DFT results

When Hf3NbC2N2 (No. 25) is calculated with BEEF-vdW, the density of states within about 0.2 eV of the Fermi level is 0.255 states/eV per atom. When ordered Sn0.25Si0.25Ge0.5 (No. 156) (at 1.5 GPa) is calculated with v2-sregTM, the calculated band gap is 0.00 eV. We ran DFT-PBEsol on Cu2NiO2 (R-3m) and found that its calculated band gap is 0.00 eV. When Ta2O5 (C2/m) is calculated with DFT (LDA) (remark: doubtful: it includes the strain energy of another functional's geometry), the formation energy is -3.04 eV/atom. Measurements on Ta2O5 (phase not stated) find a formation enthalpy of -2027 kJ/mol. We ran WC on VGeP (No. 129) and found that its density of states within about 0.2 eV of the Fermi level is 0.313 states/eV per atom. When YAu (Cmcm) is calculated with PET-OMat-S (machine-learned potential), the volume is 24.0 Å³/atom. Measurements on YAu (Pm-3m) find a volume of 22.54 Å³/atom (diffraction). We ran DFT-PBEsol on Sr2C3 (No. 58) (remark: without LO-TO splitting) and found that its highest zone-center phonon is 1653 cm-1. When Pd2AuZn3 (No. 123) is calculated with LAK, the volume is 15.6 Å³/atom. When NaMg2InSe2S2 (No. 42) is calculated with PET-OMAD-S (machine-learned potential), the bulk modulus is 42 GPa. We ran DFT (LDA) on beta-Sn (-0.5% uniaxial strain along [001]) (remark: without LO-TO splitting) and found that its highest zone-center phonon is 129 cm-1. Measurements on unstrained Sn (beta-Sn, body-centred tetragonal, I41/amd) find a highest zone-centre phonon of 125.1 cm⁻¹ (300 K, Raman scattering). We ran rev-vdW-DF2 on Ga6NP4As (No. 156) and found that its formation energy is -0.29 eV/atom. When TiNH (No. 216) (+1.5% shear strain between [001] and [110]) is calculated with PET-OMat-S (machine-learned potential), the energy relative to the unstrained cell is 0.584 meV/atom and the shear stress is 1.522 GPa. When SrSnC (No. 129) is calculated with DFT (r2SCAN), the resistivity times mean free path, ρλ (along c) is 43.14 10⁻¹⁶ Ω m². When CaCu2As2 (No. 164) is calculated with MS-B86bl, the formation energy is -0.41 eV/atom. When Ir5Pt (No. 65) (-1% biaxial strain in the (001) plane) is calculated with hybrid DFT (HSE06), the calculated band gap is 0.00 eV. When Pb2Cd2S3Te (Cm) (+1.6% uniaxial strain along [010], other dimensions held) is calculated with DFT (LDA) (remark: doubtful: it relaxed to a cell whose proportions differ from the given one's by over 8%), the calculated smallest direct gap is 0.619 eV.